SevenNet-l3i5+D3(BJ) (machine-learned potential) predicts that BaCa2GaO4F (I4/mcm, tetragonal) has a formation energy of -2.92 eV atom⁻¹.
r2SCAN predicts that KCd2InS4 (I-42m, tetragonal) (remark: doubtful: it relaxed to a cell whose proportions differ from the given one's by over 8%) has a formation energy of -0.90 eV atom⁻¹.
PBEsol gives Ba2CaReO6 (I4/m, tetragonal) a formation energy of -2.63 eV atom⁻¹.
HSE06 gives La2Pd4Al3Si (P-4m2, tetragonal) (remark: doubtful: it includes the strain energy of another functional's geometry) a formation energy of -1.01 eV atom⁻¹.
r2SCAN predicts that TaMo3Ir2Co2 (Fmm2) has a formation energy of -0.13 eV atom⁻¹.
SCAN predicts that Pd7Sn (Fm-3m, cubic) (remark: doubtful: it includes the strain energy of another functional's geometry) has a formation energy of -0.26 eV atom⁻¹.
SevenNet-l3i5 (machine-learned potential) predicts that LaAlSe3 (Pm-3m) has a formation energy of -1.16 eV atom⁻¹.
PET-OMat-S (machine-learned potential) gives Pt3Au7 (Amm2, orthorhombic) a formation energy of 0.02 eV atom⁻¹.
r2SCAN predicts that Ga5Te6 (C2/m, monoclinic) has a formation energy of -0.23 eV atom⁻¹.
r2SCAN gives CdMnS2 (Cm, monoclinic) a formation energy of -0.95 eV atom⁻¹.
vdW-DF-cx gives Mn2MoS2Se4 (P3m1) (remark: doubtful: it includes the strain energy of another functional's geometry) a formation energy of -0.59 eV atom⁻¹.
rev-vdW-DF2 gives HfZrTaSe6 (P3m1) a formation energy of -1.14 eV atom⁻¹.
PBEsol gives Fe4Ga5Si3 (C2, monoclinic) a formation energy of -0.11 eV atom⁻¹.
vdW-DF-C09 predicts that TaMn4Au (F-43m) (remark: doubtful: it includes the strain energy of another functional's geometry) has a formation energy of -0.05 eV atom⁻¹.
MS0 predicts that NaAlSiS4 (I-4) has a formation energy of -1.12 eV atom⁻¹.
r2SCAN gives MgPb3SnTe5 (R3m, rhombohedral) a formation energy of -0.54 eV atom⁻¹.
r2SCAN predicts that In4AlPSb4 (Imm2) has a formation energy of -0.25 eV atom⁻¹.
LDA gives SnPtS3Te (P3m1) a formation energy of -0.35 eV atom⁻¹.
PET-OMat-S (machine-learned potential) gives Mg3Cu2Cd2P4 (P-3m1, trigonal) a formation energy of -0.29 eV atom⁻¹.
r2SCAN predicts that Ni3In (I4/mmm, tetragonal) has a formation energy of -0.03 eV atom⁻¹. Experiment gives Ni3In (P63/mmc) a formation enthalpy of -46.93 kJ/mol (298.15 K, experimental value quoted from Schmid).
PET-MAD-S 1.6 (machine-learned potential) gives Ba2Ag3Se2P2 (I4/mmm, tetragonal) a formation energy of -0.71 eV atom⁻¹.
HSE06 predicts that MnAgCuAl (F-43m, cubic) (remark: doubtful: it includes the strain energy of another functional's geometry) has a formation energy of -0.09 eV atom⁻¹.
MS1 predicts that InMn2Rh3 (P4/mmm, tetragonal) (remark: doubtful: it includes the strain energy of another functional's geometry) has a formation energy of -0.40 eV atom⁻¹.
PET-OMat-S (machine-learned potential) gives Ca2PdIrIn (Pmmn, orthorhombic) (Pmmn ordering, 0% unlike pairs) a formation energy of -0.60 eV atom⁻¹.